- 1T-platinum disulfide, sheared by +4.5% between the [11-20] and [0001] axes: HSE06+D3 computed minimum direct band gap 1.560 eV, energy difference ΔE with respect to the unstrained lattice 2.638 meV per atom, σ_shear 1.025 GPa
- ruthenium tetroxide (C2/c, No. 15), uniaxially strained by +1.5% along [100]: PBEsol0 computed minimum direct band gap 4.301 eV, median energy of optical excitations 7.162 eV
- ordered Hf0.5Zr0.5S0.25Se1.75 (P3m1, No. 156): hybrid DFT (HSE06) computed minimum direct band gap 1.848 eV
- IrCaNaH6 (P4/nmm, No. 129), +0.8% biaxial strain parallel to (001): DFT (r2SCAN) computed minimum direct band gap 3.762 eV
- Bi2TeO6 (Cmce, No. 64), 9 GPa: DFT (r2SCAN) computed minimum direct band gap 2.273 eV
- C6H8As2O4S (P2_1/m, No. 11): HSE12 computed minimum direct band gap 2.126 eV
- Sn2BiScSe2S3 (Cm), +2.4% biaxial strain in the (001) plane: hybrid DFT (HSE06) computed minimum direct band gap 1.163 eV
- SnSSe (I2_12_12_1, No. 24): DFT (LDA) computed minimum direct band gap 1.386 eV
- Sc2MgTe4 (Ama2, No. 40): sX-LDA computed minimum direct band gap 1.909 eV
- RbBrI6 (R-3m, No. 166): DD-RSH-CAM computed minimum direct band gap 2.433 eV
- LaFI2 (P63/mmc): DFT (LDA) computed minimum direct band gap 2.502 eV
- B5P3As2 (C2, No. 5): HSE06@PBE computed minimum direct band gap 2.904 eV
- YbCsF3 (Pm-3m, No. 221): hybrid DFT (HSE06) (remark: 4f levels left out) computed minimum direct band gap 9.473 eV, median energy of optical excitations 15.94 eV
- ordered As2S1.5Te1.5 (Cm, No. 8), in the unit cell of Sb4S3Te3: B3LYP computed minimum direct band gap 1.194 eV
- ordered Mg0.25Zn0.75Se0.25S0.25Te0.5 (Cm, No. 8): DFT (r2SCAN) computed minimum direct band gap 1.871 eV
- C2HCl5 (Pnma, No. 62), 1 GPa: OFR2 computed minimum direct band gap 4.688 eV
- CH4N2Te (P2_12_12, No. 18), 0.5 GPa: TASK computed minimum direct band gap 2.983 eV
- LaFAt2 (R3m, No. 160): DSH computed minimum direct band gap 3.745 eV
- bismuth dioxide (C2/c, No. 15), under biaxial strain of +3% in the (001) plane, other dimensions fixed: DFT (r2SCAN) computed minimum direct band gap 1.365 eV; vs expt.: unstrained BiO2 (C2/c): optical gap 2.0 eV (at an unstated temperature)
- 2H-zinc selenide, uniaxially strained by +3% along [11-20]: SOGGA11 computed minimum direct band gap 1.713 eV; vs expt.: unstrained ZnSe (wurtzite, P63mc): band gap 2.8 eV
- C28H24N2O4Se4 (P-1, No. 2): BLYP+D3 computed minimum direct band gap 1.250 eV
- MoW2Se6 (P-6m2, No. 187), +0.75% biaxial strain parallel to (0001): GW (G₀W₀@HSE06) computed minimum direct band gap 1.915 eV
- Sr2MgI6 (C2/m): HSE06+D3(BJ) computed minimum direct band gap 4.172 eV
- LiTaSe3 (R3c): M11 computed minimum direct band gap 5.129 eV